anatase-type ZrO2 in I41/amd by evGW0 → calculated energy band gap 6.4 eV [lab value: ZrO2 (phase not stated): band gap 5.8 eV (indirect)]
CdInAsS in R3m by evGW0 → calculated energy band gap 1.1 eV
Cu2PSe3 in C2/m by r2SCAN meta-GGA → calculated energy band gap 0.6 eV
AgIn2PSe2 in I-4m2 by r²SCAN+rVV10 → calculated energy band gap 0.3 eV
SiTe in Cmc21 by r2SCAN meta-GGA → calculated energy band gap 0.6 eV [lab value: SiTe (amorphous): optical gap 1.24 eV (mobility edge to mobility edge transition, pump-probe reflectivity)]
As2Se3 in Pnma by HSE06+D3 → calculated energy band gap 1.2 eV [lab value: As2Se3 (amorphous): optical gap 1.7 eV (optical absorption edge)]
Tl2SnSe4 in P2_1/c by r2SCAN meta-GGA → calculated energy band gap 1.6 eV
Lu7Nb8AlC16 in P-1, no spin by r2SCAN meta-GGA → calculated energy band gap 0.0 eV
rubidium lead trichloride in Pnma by HSE06 hybrid DFT → calculated energy band gap 4.1 eV
InSb3S6 in Cmc2_1 by HSE06+D3 → calculated energy band gap 2.0 eV
LiCaP in Pnma by HSE06 hybrid DFT → calculated energy band gap 2.0 eV
scheelite zirconium germanate by HSE06 hybrid DFT → calculated energy band gap 5.8 eV
AgMg2AlSe4 in Pmn21 by HSE06 hybrid DFT → calculated energy band gap 3.0 eV
ZnBe3Te4 in I-42m by G0W0 with spin-orbit coupling → calculated energy band gap 2.9 eV
MgCd4O5 in I-4 by DD-r²SCANH with spin-orbit coupling → calculated energy band gap 2.1 eV
chalcostibite CuSbS2 in Pnma by HSE06 hybrid DFT → calculated energy band gap 1.6 eV [lab value: optical gap 1.4 eV (taken as an indirect edge, at an unstated temperature, by diffuse reflectance, on a powder)]
NaYTe2 in R-3m by r²SCAN+rVV10 → calculated energy band gap 1.5 eV
Hf3BTe3 in P2_1/m by r2SCAN meta-GGA → calculated energy band gap 0.0 eV
hexagonal lanthanum oxide by r²SCANh → calculated energy band gap 5.0 eV [lab value: band gap 5.5 eV]
promethium(III) bromide in P6_3/mmc by r²SCAN+rVV10 (remark: 4f levels left out) → calculated energy band gap 2.8 eV
thortveitite-type cadmium pyrovanadate by r2SCAN meta-GGA → calculated energy band gap 2.8 eV
AgGa2PSe2 in I-4m2 by an optimally tuned hybrid with spin-orbit coupling → calculated energy band gap 1.6 eV
ScInS3 in Fddd by HSE06 hybrid DFT → calculated energy band gap 2.2 eV
OsSb16Si16Te47 in P1 by HSE06 hybrid DFT → calculated energy band gap 0.0 eV
DyBiSe3 in R3m by HSE06 hybrid DFT (remark: 4f levels left out) → calculated energy band gap 1.6 eV
Ba2ZnSe3 in Pnma by r2SCAN meta-GGA → calculated energy band gap 2.2 eV
lanthanum oxytelluride in I4/mmm by HSE06 hybrid DFT → calculated energy band gap 2.8 eV
NaLaSe2 in R-3m by G0W0 with spin-orbit coupling → calculated energy band gap 3.3 eV
RuSeS in P2_13, start: r²SCAN by GW (G0W0@r²SCAN) → calculated energy band gap 1.0 eV
SrGa2B2O7 in Cmcm by HSE06 hybrid DFT → calculated energy band gap 6.0 eV
Cu2B2SeS3 in C2 by HSE06 hybrid DFT → calculated energy band gap 2.6 eV
Ba24Sn7RuO40 in C2 by HSE06 hybrid DFT → calculated energy band gap 2.4 eV